Calculated properties

Bi₂TiO₅ (Cmc2₁, No. 36) | r²SCAN | calculated band gap 3.1 eV
ScInS₂ (R3m, No. 160), -2.4% (0001) biaxial strain | HSE06 | calculated band gap 0.7 eV
K2NaH2F (Cm), +2.4% biaxial strain in the (001) plane | PBEsol+D3(BJ) | calculated band gap 3.0 eV
Rb₂NaTiOF₅ (I4mm, No. 107) | HSE06 | calculated band gap 6.1 eV
TiSi2C3 (P3m1), at 5 GPa | evGW0@r2SCAN | calculated band gap 1.8 eV
ZnCN₂ (C2/m, No. 12) | PBEsol (remark: doubtful: it relaxed to a cell whose proportions differ from the given one's by over 8%) | calculated band gap 2.0 eV [experimental value: ZnCN2 (I-42d): band gap 4.32 eV (indirect gap)]
ZnSiN₂ (R3m, No. 160), P = 2.5 GPa | DSH | calculated band gap 2.4 eV
Hf₂SnSSe₅ (P3m1, No. 156), under uniaxial strain of +2.4% in the [11-20] direction | HSE06+D3(BJ) | calculated band gap 1.0 eV
CsB₂NbO₆ (R-3m, No. 166) | HSE06 | calculated band gap 3.8 eV
HfAuAl (Amm2, No. 38) | LDA | calculated band gap 0.0 eV
Zr₄RuAlN₂ (P-6m2, No. 187) | HISS | calculated band gap 0.0 eV
CaZn₂P₂ (P-3m1, No. 164), +3% (0001) biaxial strain | HSE06@PBE | calculated band gap 1.3 eV